First-principles data

Q: What does r²SCAN give for Al3 As2 P1 (P3m1, no. 156) (+1.5% biaxial strain in the (0001) plane)?
A: The mean atomic volume is 22.6 Å3/atom.

Q: What does revPBE give for N5 V3 (Cmcm, no. 63)?
A: The mean atomic volume is 10.9 Å3/atom.

Task: estimate the LDA result for S1 Se1 Zn2 (P3m1, no. 156).
Answer: mean atomic volume 20.2 Å3/atom

Task: estimate the rev-vdW-DF2 result for W3TaSe6Te2 (P-6m2).
Answer: mean atomic volume 22.0 Å3/atom

Q: What does PBEsol give for Cd1 Mg1 S2 (R3m, no. 160) (+3% biaxial strain in the (10-10) plane)?
A: The mean atomic volume is 24.3 Å3/atom.

Task: estimate the LDA result for Na2PtO2 (Immm).
Answer: mean atomic volume 12.9 Å3/atom
When Na2PtO2 (Immm) is measured, the volume is 13.71 Å³/atom (diffraction).

Task: estimate the rigid-ion Morse (force field) result for Ba1 O6 Sr1 Ti1 Zr1 (Pmmm, no. 47).
Answer: mean atomic volume 13.5 Å3/atom

Task: estimate the rev-vdW-DF2 result for Pb2TeSe (Pmc21).
Answer: mean atomic volume 33.7 Å3/atom

Task: estimate the r²SCAN result for Au2Cu2In3Sn (Pmm2) (+1% biaxial strain in the (001) plane).
Answer: mean atomic volume 19.7 Å3/atom

Q: What does PET-OMat-S (machine-learned potential) give for Hf1 Nb2 O8 W1 (C2/m, no. 12)?
A: The mean atomic volume is 12.6 Å3/atom.

Q: What does PBE give for rocksalt SrTe (+3% biaxial strain in the (001) plane)?
A: The mean atomic volume is 39.9 Å3/atom.

Q: What does SevenNet-l3i5 (machine-learned potential) give for Al1 Fe1 La2 O6 (P4/mmm, no. 123)?
A: The mean atomic volume is 11.6 Å3/atom.

Q: What does rSCAN give for Cr1 Mo1 N2 (P-3m1, no. 164)?
A: The mean atomic volume is 9.0 Å3/atom.

Q: What does SevenNet-0 (machine-learned potential) give for Ag2CuSn (Pmn21) (at 10 GPa)?
A: The mean atomic volume is 16.3 Å3/atom.

Q: What does rev-vdW-DF2 give for SnNbMoSe6 (P3m1) (at 8 GPa)?
A: The mean atomic volume is 19.9 Å3/atom.

Q: What does RPBE give for HfWO5 (Pmn21) (-1% uniaxial strain along [100])?
A: The mean atomic volume is 14.8 Å3/atom.

Task: estimate the BLYP result for wurtzite GaSb (P6_3mc, no. 186).
Answer: mean atomic volume 32.2 Å3/atom

Task: estimate the PBEsol result for Si2 Sn1 (I-4m2, no. 119) (-1.5% biaxial strain in the (001) plane).
Answer: mean atomic volume 24.0 Å3/atom

Task: estimate the PET-OMat-S (machine-learned potential) result for MnCo3PbGa3 (R3) (-1% biaxial strain in the (0001) plane) (remark: doubtful: it relaxed to a cell whose proportions differ from the given one's by over 8%).
Answer: mean atomic volume 14.6 Å3/atom

Q: What does PET-OMat-S+D3(BJ) (machine-learned potential) give for O3 S3 W2 (Cmm2, no. 35) (remark: doubtful: it relaxed to a cell whose proportions differ from the given one's by over 8%)?
A: The mean atomic volume is 24.2 Å3/atom.

Q: What does PBEsol give for LiGaO2 (P4/mmm)?
A: The mean atomic volume is 8.5 Å3/atom.
Experimentally, LiGaO2 (Pna21) has a volume of 10.75 Å³/atom (diffraction).

Q: What does LDA give for hexagonal WC (P-6m2, no. 187)?
A: The mean atomic volume is 10.2 Å3/atom.
Experiment gives WC (P-6m2) a volume of 10.32 Å³/atom (diffraction).

Task: estimate the rigid-ion Morse (force field) result for cubic SrTiO3 (Pm-3m) (-0.75% biaxial strain in the (111) plane).
Answer: mean atomic volume 11.9 Å3/atom
In experiments on unstrained SrTiO3 (Pm-3m), the volume is 11.91 Å³/atom (diffraction).

Q: What does PBEsol give for Pb2ZrSnO6 (Fm-3m) (at 7.5 GPa)?
A: The mean atomic volume is 13.3 Å3/atom.